We ran r²SCAN+rVV10 on Rb2LiMgCl5 (P4/mmm) and found that its magnetic moment is 0.00 μB per atom.
When GdSiTe$_{3}$ (C2/m) is calculated with r²SCAN+rVV10, the formation energy is -0.87 eV per atom.
We ran r2SCAN on GdPd$_{2}$Pb (Fm-3m) and found that its volume is 20.4 Å³ per atom.
When Ba2YGaTe5 (Cmc21) is calculated with r²SCAN+rVV10, the volume is 35.4 Å³ per atom. Measurements on it find a volume of 34.73 Å³/atom (153 K, diffraction).
When CaMg$_{5}$Te$_{2}$O$_{12}$ (P1) is calculated with r2SCAN, the magnetic moment is 0.00 μB per atom.
We ran HSE06 on K$_{4}$PtTeSe$_{4}$ (Pmmm) and found that its computed band gap is 1.37 eV.
When TiRh3 (P63/mmc) is calculated with PBE, the shear modulus is 101 GPa and the Young's modulus is 265 GPa.
When Ag$_{3}$Bi$_{2}$Te$_{3}$I$_{3}$ (P31m) is calculated with HSE06, the computed least direct gap is 2.10 eV.
We ran r2SCAN on Li$_{11}$Ba$_{2}$Cd$_{6}$ (R-3m) and found that its density is 3.81 g/cm³ and its cohesive energy is 1.65 eV/atom.
We ran G0W0 from r²SCAN, before the exciton on RbGeCl3 (P21/m) and found that its computed band gap by G0W0, before the exciton is 6.12 eV.
We ran r2SCAN on potassium hexahydridoplatinate (Fm-3m) and found that its density is 3.47 g/cm³, its energy above competing phases is -102 meV/atom and its cohesive energy is 2.86 eV/atom.
We ran PBE on KSnP (P6$_{3}$mc) and found that its density is 3.41 g/cm³, its energy above competing phases is 16 meV/atom and its cohesive energy is 2.87 eV/atom.
We ran PBE on U$_{2}$Ta$_{3}$Si$_{4}$ (P2$_{1}$/c) and found that its formation energy is -0.52 eV per atom.
When CaNb$_{2}$O$_{4}$ (Pc) is calculated with HSE06, the computed least direct gap is 2.48 eV.
We ran HSE06 on Cu$_{2}$ReCl$_{6}$ (R-3) and found that its computed band gap is 2.14 eV.
When Ti4O5 (I4/m) is calculated with PBE, the formation energy is -2.70 eV per atom.
We ran r2SCAN on TiVIn$_{2}$ (P4/mmm) and found that its magnetic moment is 0.00 μB per atom.
We ran r²SCAN+rVV10 on CuHgPS$_{4}$ (I-4) and found that its magnetic moment is 0.00 μB per atom.
When NaIrSi$_{3}$ (I4mm) is calculated with r2SCAN, the density is 5.98 g/cm³, the cohesive energy is 4.72 eV/atom and the states at Fermi level is 0.33 per eV per atom.
We ran PBE on face-centered cubic iodine and found that its density is 6.03 g/cm³, its energy above competing phases is 479 meV/atom, its cohesive energy is 0.83 eV/atom and its states at Fermi level is 1.59 per eV per atom. In the lab, I (Cmce) shows a cohesive energy of 1.11 eV per atom (0 K). In the lab, I2 (orthorhombic, Cmce) shows a density of 4.93 g/cm³ (293 K).
When Cs$_{2}$HgFeF$_{6}$ (Fm-3m) is calculated with r²SCAN+U, the volume is 18.6 Å³ per atom.
We ran PBE on OH$_{3}$Br (R3m) and found that its formation energy is -0.79 eV per atom.
When magnesium hydroxychloride (P6$_{3}$mc) is calculated with r²SCAN+rVV10, the density is 2.54 g/cm³, the energy above competing phases is 26 meV/atom and the cohesive energy is 4.13 eV/atom.
When TlAgSe (Pnma) is calculated with optB86b-vdW, the density is 8.92 g/cm³ and the energy above competing phases is -15 meV/atom. In the lab, it shows a density of 8.93 g/cm³ (TiNiSi type, X-ray diffraction).
When antiperovskite Pr3InN (Pm-3m) is calculated with PBE, the volume is 26.4 Å³ per atom. Experimentally, it has a volume of 25.14 Å³/atom (diffraction).
When Y$_{3}$Au$_{3}$Ga$_{8}$ (Immm) is calculated with r2SCAN, the volume is 18.7 Å³ per atom.
When Ca$_{2}$AlSbO$_{6}$ (R-3) is calculated with r2SCAN, the formation energy is -2.79 eV per atom.
We ran r2SCAN on zirconium titanate (P2/c) and found that its formation energy is -3.53 eV per atom. As measured, ZrTiO4 (alloy, Pbcn) has a formation enthalpy of -2024 kJ/mol (298.15 K, oxide-melt solution calorimetry).
When NiFeCrO$_{4}$ (Imma) is calculated with r2SCAN, the formation energy is -1.86 eV per atom.
We ran r²SCAN+rVV10 on NiSe$_{3}$I$_{2}$ (P-1) and found that its density is 5.21 g/cm³, its energy above competing phases is 127 meV/atom and its cohesive energy is 2.70 eV/atom.
We ran r2SCAN on the yttrium manganese aluminum silicide YMn6AlSi5 (P4mm) and found that its computed band gap is 0.00 eV.
We ran r2SCAN on Gd$_{6}$PdGa$_{3}$ (Immm) and found that its largest atomic moment is 7.41 μB, its magnetisation is 2.16 T, its size of the spin polarisation at Fermi level is 14 % and its lead of parallel spins over the best other order is 18 meV per magnetic atom.